Computed values

When ordered Mg$_{0.75}$Zn$_{0.25}$O (R$\bar{3}$m) (+0.5% [11$\bar{2}$0] uniaxial strain) is calculated with DFT-r2SCAN, the elastic strain energy is 0.216 meV atom⁻¹ and the applied uniaxial stress (σ > 0 for tension) is 1.458 GPa.
We ran DFT-PBE on GaSn$_{3}$ (Fm$\bar{3}$m) (keeping the GaPb$_{3}$ lattice) and found that its computed VBM–CBM gap is 0.0 eV.
When cadmium dichloride (Pnnm) (keeping the CaCl$_{2}$ lattice) is calculated with DFT-PBEsol, the bulk modulus K is 20 GPa.
We ran GW (G0W0 from PBE) on 1T-hafnium(IV) sulfide (-0.5% (0001) biaxial strain) and found that its computed E$_{g}$ (direct) is 2.756 eV.
When SnSi$_{5}$ (Imm2) (under 1.5 GPa) is calculated with DFT-PBEsol, the longest center-to-vertex distance in the Sn coordination polyhedron is 2.575 Å and the relative change in volume ΔV/V$_{0}$ is -1.746 %.
When wurtzite CdSe (P63mc) is calculated with DFT-r2SCAN (remark: without LO-TO splitting), the maximum zone-center phonon frequency (no LO-TO splitting) is 184 1/cm.
We ran revTPSS on B2 NiGa (keeping the NiAl lattice) and found that its density of states N(E) averaged over approximately E$_{F}$ ± 0.2 eV is 0.419 states/eV per atom, its mean Fermi speed is 7.459 10⁵ m/s, its isotropic shear modulus μ (Hill approximation) is 56.57 GPa, its isotropic Young's modulus in the Voigt–Reuss–Hill (VRH) scheme is 154.2 GPa, its elastic modulus C$_{11}$ is 216.8 GPa and its elastic modulus C$_{12}$ is 172.9 GPa.
When an atomically thin sheet of tungsten(IV) sulfide is calculated with DFT-HSE06, the E$_{vac}$ − E$_{CBM}$ is 3.8 eV.
When Ti$_{3}$Ni$_{3}$Al$_{2}$ (Pm) is calculated with MEAM (force field), the volume is 14 Å^3/atom.
When RbYHf2O6 (P4/mmm) (on the lattice of KYHf2O6) is calculated with DFT-PBE, the mean nearest-neighbour distance is 2.199 Å and the Rb-site bond length averaged over the 12 nearest neighbours is 3.061 Å.
When TlKMnF$_{4}$ (I4mm) is calculated with CHGNet 0.3.0+D3(BJ) (machine-learned potential) (remark: without LO-TO splitting), the maximum zone-center phonon frequency (no LO-TO splitting) is 349 1/cm.
When MnFePtNi5 (Pmm2) (on the lattice of MnFeCoNi5) is calculated with DFT-PBEsol, the mean nearest-neighbour distance is 2.423 Å and the Pt-site bond length averaged over the 12 nearest neighbours is 2.509 Å.
We ran DFT-PBEsol on an atomically thin sheet of HfSnSe$_{4}$ (keeping the HfSnS$_{4}$ lattice) (remark: doubtful) and found that its vacuum work function is 5.5 eV.
When HfNi$_{2}$Si$_{2}$ (I4/mmm) (+1.6% (001) biaxial strain, out-of-plane dimension fixed) is calculated with DFT-PBE, the mean nearest-neighbour distance is 2.414 Å, the shortest Si nearest-neighbour distance is 2.284 Å and the longest center-to-vertex distance in the Si coordination polyhedron is 2.328 Å.
We ran MACE-MPA-0+D3(BJ) (machine-learned potential) on Ga$_{2}$AlNAs$_{2}$ (Imm2) (remark: doubtful: it relaxed to a cell whose proportions differ from the given one's by over 8%) and found that its isotropic shear modulus μ (Hill approximation) is 30.49 GPa, its isotropic Young's modulus in the Voigt–Reuss–Hill (VRH) scheme is 82.10 GPa, its ν$_{VRH}$ is 0.346, its hardness (Vickers, empirical estimate) is 4.604 GPa, its speed of sound (longitudinal, polycrystalline) is 5.038 km s⁻¹ and its v$_{t}$ (polycrystal) is 2.443 km s⁻¹.
When an atomically thin sheet of vanadium(IV) sulfide (both in-plane lattice constants changed by +1.2%) is calculated with MACE-MPA-0 (machine-learned potential), the elastic strain energy is 2.225 meV atom⁻¹ and the mean normal membrane stress (tension positive) is 0.985 N/m.
When perite (PbBiO$_{2}$Cl) is calculated with DFT-PBE, the a-axis lattice constant is 5.704 Å, the b-axis lattice constant is 12.69 Å, the unit-cell parameter c is 5.645 Å, the ρ is 7.860 g/cm3, the mean nearest-neighbour distance is 2.505 Å and the shortest Bi nearest-neighbour distance is 2.247 Å. Experimentally, PbBiO2Cl (Cmcm) has a = 5.627, b = 12.425, c = 5.575 Å (diffraction, on the paper's own axes) and a density of 8.24 g/cm³ (perite, X-ray cell).
When beta-trigermanium tetranitride (P6$_{3}$/m) (+3% (0001) biaxial strain) is calculated with PET-OMAD-S (machine-learned potential), the volume is 13 Å^3/atom.
When krieselite (Al$_{2}$GeO$_{4}$F$_{2}$) is calculated with DFT-PBEsol, the hole effective mass (harmonic mean over directions) is 2.103 mₑ.
When GaAlNP (Pmc2$_{1}$) (+0.75% (001) biaxial strain) is calculated with DFT-PBEsol, the elastic strain energy is 1.269 meV atom⁻¹ and the average in-plane stress (tensile positive) is 1.850 GPa.
When rutile NbO2 (P42/mnm) (at 6 GPa) is calculated with r²SCAN+rVV10, the density of states N(E) averaged over approximately E$_{F}$ ± 0.2 eV is 0.439 states/eV per atom.
When marcasite-type RuAs2 (Pnnm) (+0.75% uniaxial strain along [010]) is calculated with DFT-r2SCAN, the volume is 17 Å^3/atom. Experimentally, unstrained RuAs2 (Pnnm) has a volume of 16.61 Å³/atom (diffraction).
We ran WC on NdPd₂Si₂ (I4/mmm) (+2.4% biaxial strain in the (001) plane) and found that its density of states N(E) averaged over approximately E$_{F}$ ± 0.2 eV is 3.383 states/eV per atom, its degree of spin polarisation around E$_{F}$ is 83.10 % and its maximum local spin moment is 3.200 μB.
We ran DFT-PBEsol on Rb$_{2}$AgInF$_{6}$ (Fm$\bar{3}$m) and found that its static ε$_{r}$ is 17.